crystal  symmetry  system  method  atomic volume [A^3/atom]  lab value
arsenic pentafluoride  I4/m, no. 87  -1.6% (001) biaxial strain  r2SCAN+D4  12.2  unstrained AsF5 (P63/mmc): volume 15.42 Å³/atom (diffraction)
ordered Cd₁.₅Zn₁.₅Ga  Amm2, no. 38  -  DFT (PBEsol)  18.0  -
Li₄AsI  I4/mmm, no. 139  -  DFT-LDA  21.4  -
Ge₂PbC₃  P3m1, no. 156  -0.75% [0001] uniaxial strain  DFT (PBEsol)  14.2  -
ordered Hf₀.₆Ti₀.₄N  R3̄m, no. 166  -0.8% (0001) biaxial strain  MACE-MPA-0 (machine-learned potential)  10.8  -
CaCu₂O₄  I4₁/a, no. 88  -  r2SCAN meta-GGA  11.0  -
rutile iridium oxide  -  +2% [001] uniaxial strain  MACE-MPA-0 (machine-learned potential)  11.2  unstrained IrO2 (P42/mnm): volume 10.68 Å³/atom (diffraction)
V₅B₂Si T2 phase  -  -1.2% [100] uniaxial strain  DFT (PBEsol)  10.9  unstrained V5B2Si (I4/mcm): volume 11.38 Å³/atom (diffraction)
HfZrTi2N2  P21  -1.2% biaxial strain in the (010) plane  PET-OMat-S (machine-learned potential)  14.1  -
ordered Ge₀.₂Si₀.₈  R3m, no. 160  +1% (101̄0) biaxial strain  Tersoff (force field)  20.8  -
Zr2TiSiO8  Cmmm  -1% uniaxial strain along [100]  DFT (PBE)  11.1  -
CdZnSn2O6  R3  -2.25% biaxial strain in the (10-10) plane  MACE-MPA-0+D3(BJ) (machine-learned potential)  12.1  -